| Formula | Space group | System | experimental value | Method | Remark | Result |
|---|---|---|---|---|---|---|
| GaS (gallium monosulfide) | R-3m, rhombohedral | I_S center, 1/14 substitution | GaS (3-layer polytype, R-3m): band gap 2.55 eV (film, room-temperature photoluminescence) | r2SCAN+rVV10 | - | theoretical width of the largest electronic gap close to E_F 1.913 eV; theoretical gap between the highest occupied and lowest unoccupied levels 0.000 eV |
| tusionite (MnB₂SnO₆) | - | Hᵢ× center, cell size N_atoms = 40 | - | hybrid DFT (HSE06) | doubtful | theoretical width of the largest electronic gap close to E_F 1.333 eV |
| AgSbO₃ (silver metaantimonate) | C2/m, monoclinic | - | AgSbO3 (R-3): optical gap 2.5 eV (at room temperature, by spectroscopic ellipsometry, on a pressed pellet) | hybrid DFT (HSE06) | - | theoretical width of the largest electronic gap close to E_F 1.911 eV; theoretical gap between the highest occupied and lowest unoccupied levels 1.911 eV |
| Sn2CN2O | Pccn | Cl substituting for O, 1 in 8 | - | DFT (PBEsol) | doubtful | theoretical width of the largest electronic gap close to E_F 0.506 eV |
| ScAl₂B₃N₆ | Cm, monoclinic | Zn_Al center (site 2 of 2), 1/6 substitution | - | r2SCAN+rVV10 | - | theoretical width of the largest electronic gap close to E_F 2.502 eV; theoretical gap between the highest occupied and lowest unoccupied levels 0.133 eV |
| Bi₃InSe₆ | Cm, monoclinic | - | Bi1.5In0.5Se3 (alloy, R-3m): band gap 0.6 eV (film, optical) | r2SCAN+D3(BJ)-ATM | - | theoretical width of the largest electronic gap close to E_F 0.844 eV; theoretical gap between the highest occupied and lowest unoccupied levels 0.844 eV |
| Ruddlesden-Popper distrontium titanate | - | Ag_Ti center, 1/5 substitution | undoped Sr2TiO4 (I4/mmm): band gap 3.52 eV (powder, 295 K, diffuse reflectance) | hybrid DFT (HSE06) | doubtful | theoretical width of the largest electronic gap close to E_F 1.754 eV |
| Cd₅HgS₄Te₂ | P1, triclinic | Se_S center (site 3 of 4), 1/16 substitution | - | LC-ωPBE | - | theoretical width of the largest electronic gap close to E_F 5.627 eV; theoretical gap between the highest occupied and lowest unoccupied levels 5.627 eV |
| ScSb₅Se₃Te₆ | P1, triclinic | - | - | HSE06+D3(BJ) | - | theoretical width of the largest electronic gap close to E_F 0.884 eV; theoretical gap between the highest occupied and lowest unoccupied levels 0.884 eV |
| W2MoS4Te2 | - | sheet | - | GW (G0W0@r2SCAN) | - | theoretical width of the largest electronic gap close to E_F 2.229 eV; theoretical gap between the highest occupied and lowest unoccupied levels 2.229 eV |
| MgCu2SiS4 | Pmn21 | - | optical gap 3.2 eV (at an unstated temperature, by diffuse reflectance) | LMBJ | - | theoretical width of the largest electronic gap close to E_F 2.506 eV; theoretical gap between the highest occupied and lowest unoccupied levels 2.506 eV |
| shcherbinaite (divanadium pentoxide) | - | As_O center (2-fold site), 1/20 substitution | undoped V2O5 (Pmmn): band gap 2.2 eV (indirect) | hybrid DFT (HSE06) | doubtful | theoretical width of the largest electronic gap close to E_F 0.964 eV |